Computed values

With HSE06+D3, we obtain for CSnTi2 MAX phase a cell length a of 3.091 Å and a c lattice constant of 13.542 Å. In the lab, CSnTi2 (P63/mmc) shows a = 3.16, c = 13.67 Å (MAX phase).
With PBEsol, we obtain for In2S5Zn2 (space group R3m, rhombohedral) a cell length a of 3.855 Å and a c lattice constant of 45.286 Å. Experiment gives it a = 3.85, c = 46.27 Å (IIIa, 300 K).
Calculations on Cu2O5S2Sc2Sr3 (space group I4/mmm, tetragonal) with r2SCAN yield a cell length a of 4.066 Å and a c lattice constant of 25.924 Å. Experiment gives it a = 4.07, c = 26.02 Å (powder X-ray diffraction).
Calculations on Heusler Co2TiSn (space group Fm-3m) with revPBE+D3 yield a cell length a of 5.988 Å. Experimentally, it has a = 6.07 Å (L2_1 full Heusler).
With optB86b-vdW, we obtain for β-Mo2N a cell length a of 4.242 Å and a c lattice constant of 7.973 Å. Experiment gives it a = 4.21, c = 8.06 Å (tetragonal).
With r2SCAN+rVV10, we obtain for KS4SiYb (space group P2_1, monoclinic) a cell length a of 6.351 Å, a lattice parameter b of 6.565 Å, a c lattice constant of 8.435 Å and an angle β between lattice vectors a and c of 107.77 degrees. When KS4SiYb (P21) is measured, a = 6.316, b = 6.557, c = 8.571 Å (single crystal, 298 K, single-crystal X-ray diffraction, on the paper's own axes).
With r2SCAN, we obtain for half-Heusler BiGdPd a cell length a of 6.730 Å. In experiments on it, a = 6.68 Å (single crystal, XRD on crystal facets).
With revPBE+D3, we obtain for ferroelectric LiNbO3 a cell length a of 5.121 Å and a c lattice constant of 13.872 Å. When it is measured, a = 5.147, c = 13.856 Å (hexagonal axes).
Calculations on delafossite CrO2Pd with r2SCAN yield a cell length a of 2.917 Å and a c lattice constant of 18.170 Å. Measurements on CrO2Pd (R-3m) find a = 2.923, c = 18.093 Å (delafossite, 300 K, hexagonal setting, synchrotron X-ray powder diffraction).
With B3LYP, we obtain for trirutile O6Sb2Zn a cell length a of 4.726 Å and a c lattice constant of 9.355 Å. As measured, it has a = 4.66, c = 9.24 Å (tetragonal).
With AM05, we obtain for H2O7Ti3 (space group C2/m, monoclinic) a cell length a of 16.180 Å, a lattice parameter b of 3.737 Å, a c lattice constant of 9.400 Å and an angle β between lattice vectors a and c of 100.28 degrees.
Calculations on Br2Mn (space group P-3m1, trigonal) with r2SCAN yield a cell length a of 3.869 Å and a c lattice constant of 6.522 Å. Experimentally, it has a = 3.869 Å (CdI2 type).